DFT results

1. Ru2O3 [Immm, #71]: DFT (PBEsol) lowest ω_opt(Γ) (< 0 if imaginary) -125.9 1/cm
2. Ba2TaVN6 [Amm2, #38]: LAK (remark: doubtful: it includes the strain energy of another functional's geometry) mixing energy relative to BaVN3 and BaTaN3 in the Cmcm structure 12.50 meV atom⁻¹
3. MgCu2SiS4 [Pmn21, #31], (010) biaxial strain, ε_∥ = -3.6%, ε_⊥ = 0: SevenNet-l3i5 (machine-learned potential) strain energy per atom 28.36 meV atom⁻¹, mean in-plane normal stress in the tension-positive convention -7.182 GPa
4. ZrTiN2O [C2/m]: hybrid DFT (HSE06) density ρ 5.045 g cm⁻³, nearest-neighbor distance averaged over all atoms 2.026 Å, lattice parameter along the a axis 9.631 Å, unit-cell parameter b 4.130 Å, unit cell dimension c 6.675 Å, β angle of the conventional unit cell 114.8 degrees
5. ScRh3B2 [P6/mmm, #191]: PET-MAD-S 1.6 (machine-learned potential) (remark: without LO-TO splitting) ω_max(Γ) 644 1/cm
6. BaPtTe [P-6m2, #187]: r2SCAN+rVV10 density of states N(E) averaged over approximately E_F ± 0.2 eV 0.120 states/eV per atom
7. Zr3C2 [P-3m1], +0.75% biaxial strain in the (11-20) plane: hybrid DFT (HSE06) (remark: without LO-TO splitting) ω_max(Γ) 578 1/cm
8. Pt5Ni [P4/mmm, #123]: DFT (PBEsol) (remark: doubtful) net spin moment 0.2 μB per atom
9. Sc4AsN3 [Pm-3m, #221]: DFT-LDA (remark: doubtful: it includes the strain energy of another functional's geometry) ΔH_f -1.6 eV/atom
10. Nb2TiSnS8 [P-1, #2], under uniaxial strain of -1.5% in the [001] direction: rVV10 lowest ω_opt(Γ) (< 0 if imaginary) -41.59 1/cm
11. CaCuSi3 [I4mm, #107]: SevenNet-0 (machine-learned potential) mean atomic volume 17 Å³/atom
12. Cs2LiCdF6 [I4/mmm, #139]: DFT (r2SCAN) lowest ω_opt(Γ) (< 0 if imaginary) 79.62 1/cm
13. AlW3 [P4/mmm, #123]: PET-MAD-S 1.6 (machine-learned potential) ΔH_f 0.1 eV/atom
14. LaRu2Ge2 [I4/mmm]: HISS density of states N(E) averaged over approximately E_F ± 0.2 eV 0.315 states/eV per atom
15. Ga3AlPAs3 [R3m, #160]: DFT (r2SCAN) lowest ω_opt(Γ) (< 0 if imaginary) 53.93 1/cm
16. TaNb2C3 [P-6m2, #187]: DFT (PBEsol) (remark: doubtful) ab-plane electron-phonon resistivity at 300 K 73.29 μΩ·cm, phonon-limited resistivity along the c axis at 300 K 129.0 μΩ·cm, electron-phonon coupling strength λ 1.994, mean free path of electrons at 300 K 1.026 nm
17. La2PtAl3 [R-3m, #166]: BEEF-vdW lowest ω_opt(Γ) (< 0 if imaginary) 80.16 1/cm
18. K2NiF4-type Ca2SiO4, under biaxial strain of +3% in the (100) plane: SOGGA mean atomic volume 11 Å³/atom [observed: unstrained Ca2SiO4 (P21/c): volume 14.02 Å³/atom (298 K, diffraction)]
19. Hf2SiN4 [P-3m1, #164]: hybrid DFT (HSE06) calculated direct gap E_g,dir 0.314 eV
20. NiAg8 [I4/mmm, #139]: DFT (PBEsol) bulk modulus K 127 GPa
21. NaRhF6 [R-3, #148], under biaxial strain of -2.4% in the (0001) plane: MS0 density of states N(E) averaged over approximately E_F ± 0.2 eV 0.612 states/eV per atom, spin polarization near the Fermi level -100 %, maximum atom-resolved spin moment 1.197 μ_B
22. La2NiZn [Amm2, #38], pressure: 1.5 GPa: DFT (PBEsol) density of states N(E) averaged over approximately E_F ± 0.2 eV 1.065 states/eV per atom, mean magnitude of the group velocity on the Fermi surface 2.432 10⁵ m/s
23. Sn5S2Se2Te [R3m, #160], under biaxial strain of +2.4% in the (10-10) plane: HSE03 mean in-plane normal stress in the tension-positive convention 1.154 GPa
24. ScPtPdIn [F-43m, #216]: SCAN mean atomic volume 17 Å³/atom
25. AgLa2Y [P4/mmm]: DFT (PBEsol) (remark: without LO-TO splitting) ω_max(Γ) 139 1/cm
26. 1T-HfSe2 [P-3m1], +4.5% shear strain between [1-100] and [0001]: HSE06+D3 nearest-neighbor distance averaged over all atoms 2.659 Å, shortest Se–X distance (X in the first shell) 2.659 Å, longest Se–X distance (X = first-shell neighbor) 2.661 Å
27. AsAt3 [R-3, #148]: r2SCAN+rVV10 m_h* (harmonic average over directions) 0.734 m₀
28. VNi2Sn [Fm-3m, #225], in the unit cell of NbNi2Sn: DFT-LDA density of states N(E) averaged over approximately E_F ± 0.2 eV 1.264 states/eV per atom, mean magnitude of the group velocity on the Fermi surface 1.869 10⁵ m/s, spin polarization near the Fermi level 46.33 %, maximum atom-resolved spin moment 0.546 μ_B
29. Sr2LaTaO6 [C2/m]: v2-sregTM calculated energy band gap 3.8 eV
30. CaLaCu [Cmcm, #63]: r2SCAN+rVV10 density of states N(E) averaged over approximately E_F ± 0.2 eV 0.913 states/eV per atom
31. BaPdO3 [P63mc], -1.2% uniaxial strain along [11-20]: GW (G0W0 from HSE06) calculated energy band gap 3.9 eV
32. InGaZnO4 [R3m, #160], pressure: 5 GPa: r2SCAN+D3(BJ)-ATM mean atomic volume 11 Å³/atom